Computed values

TaNb₂N₃ (P3̄m1, #164), at a pressure of 2.5 GPa by r²SCAN => lattice constant a 3.115 Å, lattice constant c 7.601 Å, density 10.62 g/cm³, mean distance to the nearest neighbour 2.189 Å, shortest distance from Nb to its first shell of neighbours 2.208 Å, longest distance from Nb to its first shell of neighbours 2.222 Å
WIr₃O₈ (P2/m, #10) by PET-OMat-S (machine-learned potential) (remark: without LO-TO splitting) => highest zone-center phonon frequency 735 cm-1
LiOH (P4/nmm), +2% biaxial strain in the (001) plane by LDA => calculated band gap 4.14 eV
sodium metaphosphate (R3m, #160), fixed AgPO₃ cell by rev-vdW-DF2 (remark: doubtful) => hole mass (harmonic mean over directions) 2.096 m_e
CaZn₂As₂ (P3̄m1, #164), fixed SrZn₂As₂ cell by PBE => mean distance to the nearest neighbour 2.689 Å, mean distance from the Ca site to its 6 nearest neighbours 3.123 Å
Sn₃Zn₂CdS₃Se₃ (P31m, #157) by r²SCAN => calculated band gap 0.80 eV
HgCdSTe (R3m) by Stillinger-Weber (force field) (remark: without LO-TO splitting) => highest zone-center phonon frequency 347 cm-1
ordered Sc₀.₅Al₀.₅N (C2/m, #12), uniaxial [001] strain of -3% by GW (G0W0@PBE) => calculated band gap 1.72 eV
Cs₂MoCl₃Br₃ (R3m, #160) by PBE => density of states within about 0.2 eV of the Fermi level 0.745 states/eV per atom, spin polarisation near the Fermi level 100 %, largest spin moment on one atom 1.675 μB
Sn₃MgO₄ (P4mm, #99) by LDA => hole mass (harmonic mean over directions) 0.985 m_e
Zr₂Ag (I4/mmm, #139) by PET-OMat-S (machine-learned potential) => volume 21.5 Å³/atom; vs measured: volume = 21.08 Å³/atom (diffraction)
Zn2HgSeTe2 (I-4m2), on the lattice of Cd2HgSeTe2 by HSE06 => calculated smallest direct gap 0.678 eV